When Cr6AuGe4 [#166] is calculated with GGA-PBE, the largest spin moment on one atom is 0.000 μB.

We ran PBE+U on Na4AuFeO5 [#63] and found that its largest spin moment on one atom is 4.200 μB.

We ran GGA-PBEsol on La4Ni3O10 [I4/mmm] (+1% uniaxial strain along [001]) (remark: doubtful) and found that its largest spin moment on one atom is 0.108 μB.

When an isolated sheet of MgNiCl4 is calculated with GGA-PBEsol, the largest spin moment on one atom is 1.426 μB.

When Sr4Ti2CrO10 [#139] is calculated with r2SCAN meta-GGA, the largest spin moment on one atom is 2.010 μB.

We ran GGA-PBEsol on potassium chromite [#166] (remark: not the ground state) and found that its largest spin moment on one atom is 2.833 μB.

When YMnSe3 [#194] is calculated with GGA-PBEsol, the largest spin moment on one atom is 3.725 μB.

As measured, CuCrO2 (R-3m) at ambient pressure has an ordered moment of 2.8 μB (single crystal, for Cr, 5 K, neutron diffraction). We ran GGA-PBEsol on CuCrO2 [C2/m] (at 10 GPa) and found that its largest spin moment on one atom is 2.531 μB.

When MgCoTi2O6 [#146] (on the lattice of MgMnTi2O6) is calculated with PBE+U, the largest spin moment on one atom is 2.672 μB.

When PbV2SnO7 [Ima2] is calculated with r2SCAN meta-GGA, the largest spin moment on one atom is 1.780 μB.

When Zn2BiCo3O8 [R-3m] is calculated with r2SCAN meta-GGA, the largest spin moment on one atom is 2.840 μB.

We ran r2SCAN meta-GGA on SrCr2Ge2O8 [#147] and found that its largest spin moment on one atom is 2.780 μB.

We ran r2SCAN meta-GGA on YNi3Al4O12 [#204] and found that its largest spin moment on one atom is 0.950 μB.

When LaFeO3 (orthorhombic perovskite, Pnma) at ambient pressure is measured, the ordered moment is 4.6 μB (for Fe). We ran HSEsol on cubic lanthanum iron oxide [#221] (at 7.5 GPa) (remark: doubtful) and found that its largest spin moment on one atom is 4.240 μB.

We ran GGA-PBEsol on Ba2TaOsO6 [#123] (remark: doubtful) and found that its largest spin moment on one atom is 0.259 μB.

We ran HSE03 on CdMnBi2 [#129] and found that its largest spin moment on one atom is 4.209 μB.

We ran PBE+U on OsCrO4 [#12] and found that its largest spin moment on one atom is 2.810 μB.

Experiment gives NiCl2 (R-3m) an ordered moment of 2.11 μB (CdCl2 type, for Ni). We ran rev-vdW-DF2 on CdCl2-type nickelous chloride and found that its largest spin moment on one atom is 1.423 μB.

Experimentally, unstrained KCrS2 (R-3m) has an ordered moment of 3.04 μB (powder, for Cr, neutron diffraction). When KCrS2 [R-3m] (-1.2% biaxial strain in the (0001) plane) is calculated with GGA-PBEsol, the largest spin moment on one atom is 2.725 μB, the energy relative to the unstrained cell is 2.706 meV/atom and the mean in-plane stress, positive in tension is -1.646 GPa.

We ran GGA-PBEsol on Sr2TiMnO6 [P4/mmm] (remark: not the ground state) and found that its largest spin moment on one atom is 2.320 μB.

We ran r2SCAN meta-GGA on Sr3PbV2O9 [P-62c] and found that its largest spin moment on one atom is 0.000 μB.

When Li2MnV3O8 [#186] (+1.5% shear strain between [1-100] and [0001]) is calculated with SCAN, the largest spin moment on one atom is 4.171 μB.

When sarcopside Fe3P2O8 is calculated with r2SCAN meta-GGA, the largest spin moment on one atom is 3.660 μB.

We ran PBE+U on MgZn3Cr8O16 [#8] and found that its largest spin moment on one atom is 2.930 μB.

When Ti2ReMoS8 [#156] is calculated with GGA-PBEsol, the largest spin moment on one atom is 0.000 μB.

We ran r2SCAN meta-GGA on Co3ZnF8 [#10] (+3% uniaxial strain along [010]) and found that its largest spin moment on one atom is 2.703 μB.

We ran PW91 on CdCo3O4 [#156] (remark: not the ground state) and found that its largest spin moment on one atom is 2.616 μB.

We ran GGA-PBE on TiVO3 [#161] (-2% biaxial strain in the (10-10) plane) and found that its largest spin moment on one atom is 1.784 μB, its energy relative to the unstrained cell is 8.248 meV/atom and its mean in-plane stress, positive in tension is -6.180 GPa.

We ran r2SCAN meta-GGA on Li3FeP2O8 [#11] and found that its largest spin moment on one atom is 4.170 μB.

We ran HSE06 hybrid DFT on CdCoO2 [R-3m] and found that its largest spin moment on one atom is 2.623 μB.

We ran r2SCAN meta-GGA on In6VGe2O9 [#139] and found that its largest spin moment on one atom is 2.410 μB.

We ran r2SCAN meta-GGA on AgTlVO4 [#62] and found that its largest spin moment on one atom is 0.000 μB.